Benchmark for Bi2B8O15 (P-1)

Volume
- expt.: 12.05 Å³/atom (293 K, diffraction)
- calculated, r2SCAN: 12.03 Å³/atom